## BaPdSi$_3$ (#107), (100) facet, 8.7 Å film
HSE results
remark: doubtful
DOS near E$_F$ (about ±0.2 eV): 0.300 states/eV per atom

## CrCoP (#62), (001) facet, 9.9 Å film
vdW-DF-C09 results
remark: doubtful: it includes the strain energy of another functional's geometry
γ$_{surf}$: 2.87 J/m^2

## Pt$_2$Si$_3$ (#194), nickel at the silicon position (Ni$_{\mathrm{Si}}$) (4-fold site), 1 in 18
r²SCAN results
substitution energy: 0.36 eV

## Hf$_2$Nb$_3$TiC$_6$ (#12), (100) facet, 9.5 Å film
PET-OMat-S (machine-learned potential) results
γ$_{surf}$: 3.12 J/m^2

## BaPdIn (#198), (001) facet, 10.7 Å film
GGA-PBEsol results
γ$_{surf}$: 0.70 J/m^2

## Zr3MoRu2Si3 (Cm), Ta substituting for Zr (site 1 of 2), 1 in 9
HSEsol results
DOS near E$_F$ (about ±0.4 eV): 0.256 states/eV per atom

## Ta$_2$Mn$_2$NbNi (#12)
GGA-PBEsol results
DOS near E$_F$ (about ±0.4 eV): 1.117 states/eV per atom
ΔH$_{mix}$ relative to Ta$_2$Nb$_3$Ni (R-3m) and Ta$_2$Mn$_3$Ni (R-3m): 39.78 meV per atom

## NbW$_3$Mo$_2$ (#123), (110) facet, 8.9 Å film
r²SCAN results
DOS near E$_F$ (about ±0.2 eV): 0.633 states/eV per atom

## Ca4MgIn3 (R-3m)
r2SCAN+SOC results
remark: doubtful: it includes the strain energy of another functional's geometry
heat of formation: -0.48 eV atom⁻¹

## Th3P4-type Hf$_3$N$_4$, yttrium at the hafnium position (Y$_{\mathrm{Hf}}$), 1 in 12
HSE results
remark: doubtful: the k-mesh, or the interpolation on it, may be too coarse
calculated maximum gap around the Fermi energy: 1.924 eV
observed: undoped Hf3N4 (cubic Th3P4 type, I-43d): band gap 1.8 eV (nearly direct; spectroscopy combined with theory, soft X-ray spectroscopy)

## Ca2AsI (R-3m), (11-20) surface, 8.7 Å film
GGA-PBEsol results
calculated energy band gap: 1.39 eV

## CsGaBiH (#156), (11-20) facet, 11.3 Å film
r²SCAN results
γ$_{surf}$: 0.31 J/m^2

## Ca$_3$Pt$_4$Ga$_2$ (#12), (010) facet, 4.2 Å film
HSE results
remark: doubtful: it includes the strain energy of another functional's geometry
γ$_{surf}$: 1.01 J/m^2

## CoNi$_3$Cu$_2$ (#99)
GGA-PBEsol results
heat of formation: 0.05 eV atom⁻¹

## Mg5La2Sc (I4/mmm), (100) surface, 10.0 Å film
r²SCAN results
remark: doubtful: the cells may differ in a second way, such as a distortion that only some of them made, so their differences needn't come from the stated change
slab thickness between the outermost nuclei: 8.116 Å

## Pd3Au2Al (Cmmm), (010) surface, 18.6 Å film
DFT-LDA results
work function Φ: 5.13 eV

## CdHgSeTe (#1)
r2SCAN+D3(BJ)-ATM results
calculated ε(lowest unoccupied) − ε(highest occupied): 0.077 eV

## Ca2Cu3Zn (Fmmm), neutral Zn vacancy, 36-atom cell, from the pure elements
r2SCAN+rVV10 results
remark: doubtful: it includes the strain energy of another functional's geometry
defect formation enthalpy ΔH$_f$: 0.96 eV

## Zr$_2$IrZn (#11)
PET-OMat-S (machine-learned potential) results
mean atomic volume: 18.9 A^3/atom

## PdSi (#129)
AM05 results
mean atomic volume: 13.8 A^3/atom
observed: PdSi (Pnma): volume 14.65 Å³/atom (diffraction)

## MgZn$_3$STe$_3$ (#38)
GGA-PBEsol results
mean atomic volume: 26.9 A^3/atom

## beta-SeO2 (Pmc21), Ir substituting for Se (site 2 of 2), 1 in 8
PBEsol0 results
calculated maximum gap around the Fermi energy: 3.446 eV
calculated ε(lowest unoccupied) − ε(highest occupied): 3.446 eV
total magnetization of the cell: 1 μB
highest spin moment of any atom: 0.522 μB

## A15 Mo$_3$Ge
HSE results
DOS near E$_F$ (about ±0.4 eV): 0.405 states/eV per atom

## CuAl2-type Fe$_2$B, antimony at the iron position (Sb$_{\mathrm{Fe}}$), 1 in 16
HSE results
remark: doubtful: the cell isn't fully relaxed
DOS near E$_F$ (about ±0.4 eV): 0.278 states/eV per atom
spin polarization near the Fermi level: -36.61 %
total magnetization of the cell: 40.48 μB
highest spin moment of any atom: 3.065 μB

## TaW$_3$Se$_5$Te$_3$ (#6), neutral tellurium vacancy defect (Vac$_{\mathrm{Te}}$) (next to 3 W), 24-atom cell
r²SCAN results
DOS near E$_F$ (about ±0.4 eV): 0.320 states/eV per atom

## GaAl$_5$N$_4$P$_2$ (#156), neutral phosphorus-on-nitrogen antisite defect (P$_{\mathrm{N}}$) (site 2 of 4), 36-atom cell, from the pure elements
r2SCAN+D3(BJ)-ATM results
remark: doubtful: it includes the strain energy of another functional's geometry
defect formation enthalpy ΔH$_f$: 1.87 eV

## V$_3$W (#225), (110) facet, 4.3 Å film
LDA+SOC results
γ$_{surf}$: 3.09 J/m^2

## WNi2, (110) film, about 11 Å thick ({111} on the underlying cubic axes), with Pd for the outermost Ni
HSE results
DOS near E$_F$ (about ±0.2 eV): 0.446 states/eV per atom

## Ba$_2$In$_4$GeSn$_3$ (#115), neutral indium-on-tin antisite defect (In$_{\mathrm{Sn}}$) (5-fold site), 30-atom cell
rev-vdW-DF2 results
DOS near E$_F$ (about ±0.4 eV): 0.372 states/eV per atom

## GaAl3As2P2 (Pm)
WC results
calculated maximum gap around the Fermi energy: 1.324 eV
calculated ε(lowest unoccupied) − ε(highest occupied): 1.324 eV

## AgAl5 (P-3m1), (10-10) surface, 9.9 Å film
HSE results
DOS near E$_F$ (about ±0.2 eV): 0.388 states/eV per atom

## V$_2$MoFe (#51)
r²SCAN results
remark: doubtful
DOS near E$_F$ (about ±0.4 eV): 0.727 states/eV per atom
spin polarization near the Fermi level: 17.44 %
arithmetic mean of the Voigt and Reuss shear moduli: 84.22 GPa
Hill-averaged Young's modulus: 217.0 GPa
highest spin moment of any atom: 2.360 μB
ν$_H$: 0.288